DFT results

CaMn2P2 (P-3m1, #164), -0.75% [0001] uniaxial strain | SevenNet-l3i5 (machine-learned potential) | V/N: 17 A^3/atom
La2YScO6 (P-6m2) | PBEsol | V/N: 19 A^3/atom
SbTe5 (P2/m) | PBEsol | V/N: 31 A^3/atom
In2GaAlAs4 (R3m, #160) | PET-OMAD-S+D3(BJ) (machine-learned potential) | V/N: 25 A^3/atom
ε-Mn4N | r2SCAN | V/N: 13 A^3/atom; vs experiment: volume = 11.57 Å³/atom (diffraction)
FeIn2 (Fmmm, #69) | SevenNet-l3i5 (machine-learned potential) (remark: not the ground state) | V/N: 20 A^3/atom
InGa2BSb3P (Cm), +2% biaxial strain in the (010) plane | PET-OMat-S (machine-learned potential) | V/N: 27 A^3/atom
delta′-Ti2N, +2% (001) biaxial strain | LDA | V/N: 12 A^3/atom; vs experiment: unstrained Ti2N (I41/amd): volume = 12.58 Å³/atom (diffraction)
MoW2Co (Ama2, #40) | PBEsol | V/N: 14 A^3/atom
CrSe2 (Pa-3) | PBEsol | V/N: 18 A^3/atom
MnCoNiIn (F-43m, #216) | HSE06 | V/N: 14 A^3/atom
AgGaSe2O8 (C2/m, #12), -2% (001) biaxial strain | PBEsol | V/N: 13 A^3/atom
AuRhSe2 (R-3m, #166) | r2SCAN (remark: doubtful: two programs disagree under PBEsol) | V/N: 22 A^3/atom
Cu3SbSe4 (I-42m, #121) | HSE06 | V/N: 23 A^3/atom; vs experiment: volume = 22.59 Å³/atom (diffraction)
BeNaAgSiSe4 (I-4) | PBEsol | V/N: 22 A^3/atom
CuAu-ordered GaAlAs2 (P-4m2), -1.5% biaxial strain in the (100) plane | optPBE-vdW | V/N: 23 A^3/atom
SnSi7 (I-42m, #121), -3% (001) biaxial strain | rev-vdW-DF2 | V/N: 21 A^3/atom
tetragonal ZrO2, external pressure of 10 GPa | LDA | V/N: 10 A^3/atom; vs experiment: ZrO2 (P42/nmc) at ambient pressure: volume = 11.16 Å³/atom (diffraction)
MgSnO3 (R32, #155) | LDA | V/N: 11 A^3/atom
Cr3Si (Fm-3m), +1.6% uniaxial strain along [001] | LDA (remark: doubtful) | V/N: 11 A^3/atom; vs experiment: unstrained Cr3Si (Pm-3n): volume = 11.81 Å³/atom (diffraction)
Pd6Te3Se (R3) | HSE06 | V/N: 21 A^3/atom
Zn2STe (P3m1, #156), +2% [11-20] uniaxial strain | r2SCAN | V/N: 24 A^3/atom
Zr2N (P-3m1) | HSE06 | V/N: 16 A^3/atom
CdHg2ZnTe2S2 (Amm2, #38) | Stillinger-Weber (force field) | V/N: 28 A^3/atom
BaAg2Sn3 (P6/mmm) | BLYP | V/N: 31 A^3/atom
Sc3N2 (R-3m, #166) | PBEsol | V/N: 14 A^3/atom
NaLa2TaS6 (P21/c, #14) | MACE-MPA-0+D3(BJ) (machine-learned potential) | V/N: 22 A^3/atom
Zn2Mg2SeTe3 (R3m, #160), +1% [11-20] uniaxial strain | r2SCAN | V/N: 29 A^3/atom
AgHg2BSe4 (I-4, #82), -1.6% (001) biaxial strain | r2SCAN | V/N: 24 A^3/atom
InAlN2 (P3m1), -0.5% biaxial strain in the (11-20) plane | OFR2 | V/N: 13 A^3/atom
In2Al2N3Sb (Pmm2) | r2SCAN | V/N: 18 A^3/atom
Al5P2As2Bi (R3m, #160), -0.5% (0001) biaxial strain | HSE06 | V/N: 23 A^3/atom